Calculations on Na3Sn5 in I4/mmm with DFT-r2SCAN yield an energy of formation of -0.13 eV per atom. With DFT-r2SCAN, we obtain for Ba4Zr3TiO12 in P4/mmm a calculated Kane energy of the transition across the least direct gap of 0.64 eV. Calculations on orthorhombic Ca2Ag5 in Ibam with revTPSS yield a volume of 21.1 Å³ per atom. Experimentally, Mo (Im-3m) has a mean surface energy of 1.96 J/m² (solid-vapor, at the melting point). Calculations on bcc Mo(411) surface with DFT-r2SCAN yield a surface energy of 3.34 J/m². Calculations on tetragonal MgBeTe2 in I-42d with a model fitted to full electron-phonon transport (PBEsol, on bands fitted to HSE06's, with spin-orbit coupling) yield a best power factor with holes, as a mean over directions, by a model fitted to full matrix elements of 10 μW/(cm K²). Experimentally, La4O4Se3 (Amm2) has a band gap of 1.89 eV (diffuse reflectance). Calculations on orthorhombic La4O4Se3 in Amm2 with DFT-HSE06 yield a calculated least direct gap of 2.24 eV. Calculations on rhombohedral Ca3SiO5(01-12) surface with DFT-r2SCAN yield a surface energy of 1.26 J/m². With DFT-r2SCAN, we obtain for monoclinic La3YSc4O12 in Pm a volume of 13.1 Å³ per atom. With DFT-r2SCAN, we obtain for orthorhombic BaPd2In3 in Cmcm a calculated band gap of 0.00 eV. With r2SCAN+rVV10, we obtain for Al5As3S3 in Cm a bulk modulus of 55 GPa. With Boltzmann equation in r2SCAN+rVV10, we obtain for tetragonal BiAl2S4 in P4/nnc a share of the lattice thermal conductivity that is tunnelling between modes at 300 K by the Boltzmann equation in r2SCAN of 4.89 %, a ratio of the best direction's lattice thermal conductivity to the worst's at 300 K by the Boltzmann equation in r2SCAN of 2.08, a lattice thermal conductivity in its worst direction at 300 K by the Boltzmann equation in r2SCAN of 4.24 W/(m K), a mean width of the phonons, as a share of their frequency, at 300 K by the Boltzmann equation in r2SCAN of 1.30 % and a mean lattice thermal conductivity at 300 K by the Boltzmann equation in r2SCAN of 5.77 W/(m K). Calculations on tetragonal Cu2WSe4 in I-42m with TASK yield a calculated band gap of 1.67 eV. With DFT-r2SCAN, we obtain for orthorhombic Pd5CuIn2(010) surface in Pbam a work function of 4.40 eV. With r2SCAN+rVV10, we obtain for hexagonal Ni7SbAs2 in P63cm a net moment of 0.00 μB per atom. Calculations on tetragonal MgCd4O5(211) surface in I-4 with r2SCAN+rVV10 yield a surface energy of 1.30 J/m². Calculations on CuNiMnO4 in P4322 (temperature: 300, grain: 20) with r2SCAN+U yield a share of the heat-carrying phonons' scattering that is by four-phonon collisions at 300 K by the Boltzmann equation in r2SCAN+U of 5.8 % and a free path beyond which half of the heat is carried at 300 K by the Boltzmann equation in r2SCAN+U of 41.2 nm.